r²SCAN+D3(BJ) gives SiGeS2Se2 [No. 4] a formation energy of -0.52 eV per atom.

PBEsol+DMFT predicts that YRhAl5 [No. 123] has a largest lasting moment of a d shell in the paramagnet of 0.000 μB and a largest instantaneous moment of a d shell of 1.095 μB.

r2SCAN gives the (100) surface of Ba2Bi [I4/mmm] (7.8 Å film) a mean distance to the nearest neighbour of 3.585 Å, a distance between the film's outermost nuclei of 6.800 Å and a shortest distance between two atoms of 3.398 Å.

r²SCAN+rVV10 gives a neutral vacant Br site (4-fold site) in Rb2NaScBr6 [No. 87] (30-atom cell, μi = μi(pure element)) (remark: doubtful: it includes the strain energy of another functional's geometry) a formation energy of 4.14 eV.

r²SCAN+D3(BJ)-ATM gives ScCu2Si(001) [No. 63] (slab thickness = 12.6 Å) (remark: doubtful: it includes the strain energy of another functional's geometry) a surface energy of 2.05 J/m².

r2SCAN predicts that a Co atom occupying a Cu lattice site (site 1 of 2) in PtNiCu2 [No. 119] (Co doping level: 6.25%) has a spin polarisation near the Fermi level of -52.15 % and a largest spin moment on one atom of 2.041 μB.

r2SCAN predicts that a neutral Si-on-Fe antisite (14-fold site) in Fe6BSi2 [No. 157] (27-atom cell, μi = μi(pure element)) has a formation energy of 1.28 eV.

HSE06 gives Sn6SiO8 [F-43m] a theoretical widest gap near the Fermi level of 2.201 eV and a theoretical gap between filled and empty levels of 2.201 eV.

PBEsol predicts that a neutral vacant Al site (next to 4 N) in Ga3Al3N5P [No. 8] (36-atom cell, μi = μi(pure element)) has a formation energy of 6.93 eV.

HSE06 gives a neutral native Mo interstitial in molybdenum dioxydichloride (MoO2Cl2) [No. 9] (30 atoms per supercell) (remark: doubtful: the result may have an error that comes from the set-up or the analysis) a largest spin moment on one atom of 1.977 μB.

LDA gives a neutral Ti interstitial in Ti2Ge [P4/nmm] (24-atom cell) a density of states within about 0.4 eV of the Fermi level of 0.924 states/eV per atom.

r²SCAN+rVV10 predicts that a neutral Mo-on-W antisite in W2MoSe2Te4 [No. 187] (36 atoms per supercell) has a mean outward shift of the defect site's first shell of neighbours of -0.003 Å and a largest shift of a host atom of 0.007 Å.

HSE06 predicts that ordered In0.375Ga0.625As [No. 6] has a theoretical widest gap near the Fermi level of 0.756 eV and a theoretical gap between filled and empty levels of 0.756 eV.

vdW-DF2 predicts that Hf5Zr2N2 [No. 12] has a density of states within about 0.4 eV of the Fermi level of 0.874 states/eV per atom.

PBEsol predicts that a Cu atom occupying a Ni lattice site in RuCoNi [No. 107] (substituted fraction x = 1/9) has a lattice constant a of 2.554 Å, a lattice constant c of 10.49 Å, a mean distance from the doped site to its 12 nearest neighbours of 2.552 Å and a change in volume per atom of 0.350 %.

mTASK predicts that a W atom occupying a Ni lattice site in 2H-barium nickel trioxide [No. 194] (substituted fraction x = 1/6) has a net spin moment of the cell of 2 μB and a largest spin moment on one atom of 0.835 μB.

r²SCAN+rVV10 predicts that a P atom occupying a Te lattice site (next to 3 Sb) in BiSb2Te3 [No. 164] (substituted fraction x = 1/18) has a theoretical gap between filled and empty levels of 0.000 eV.

PBEsol predicts that Hf5Mn4Ga(110) [No. 123] (slab thickness = 4.5 Å) has a net magnetic moment of 0.69 μB per atom.

HSE06 gives the (110) surface of AuCu2 [I4/mmm] (6.5 Å film) (remark: doubtful: it includes the strain energy of another functional's geometry) a surface energy of 1.06 J/m².

SG4 gives Ir16SiO31 [No. 146] a density of states within about 0.4 eV of the Fermi level of 0.591 states/eV per atom.

HISS gives the (110) surface of IrNi3 [P4/mmm] (5.5 Å film) (remark: doubtful: the cells may be in different spin or electronic states, so their differences needn't come from the stated change) a net magnetic moment of 1.02 μB per atom.

mBEEF predicts that Rh2Co [No. 164] (remark: doubtful: it includes the strain energy of another functional's geometry) has a formation energy of 0.01 eV per atom.

r2SCAN gives a neutral H interstitial in NaBiHf2O6 [R3] (40-atom cell) a net spin moment of the cell of 1 μB and a largest spin moment on one atom of 0.216 μB.

SG4 predicts that BaTeS3(001) [No. 62] (slab thickness = 22.0 Å) has a theoretical smallest direct gap of 2.020 eV.

r2SCAN predicts that Se substituting for Br (4-fold site) in CsPbBr3 [Cmcm] (1 in 18) (remark: doubtful) has a substitution energy of 2.50 eV.

HSE12s predicts that Sc5Co4Cu(110) [No. 123] (slab thickness = 8.7 Å) has a work function of 3.48 eV.

r2SCAN predicts that Ti4Pt4AlInSb2 [No. 82] has a formation energy of -0.96 eV per atom.

HSE06 predicts that Sn6B3O9Br2Cl [No. 146] has a density of 4.431 g/cm³, a mean distance to the nearest neighbour of 1.893 Å, a lattice constant a of 8.436 Å, a lattice constant c of 19.77 Å, a mean distance from Br to its 14 nearest neighbours of 3.464 Å and a mean distance from Cl to its 14 nearest neighbours of 3.455 Å.

As measured, TiSi2 (Fddd) has a volume of 14.14 Å³/atom (diffraction). TM gives C40 titanium disilicide [No. 180] a volume of 13.8 Å³ per atom.

HISS gives ordered Pd4Te0.5S0.5 [No. 81] a theoretical band gap of 0.00 eV.

HSE06 predicts that a thin film exposing the (001) face of RuGaO4 (~8 Å slab cut parallel to {101} of the tetragonal parent structure, with S occupying the outermost O sites) has a work function of 5.60 eV.

HSE06 predicts that Si substituting for C (site 1 of 2) in Hf8C4N [R-3m] (1 in 8) (remark: doubtful: it includes the strain energy of another functional's geometry) has a substitution energy of 2.63 eV.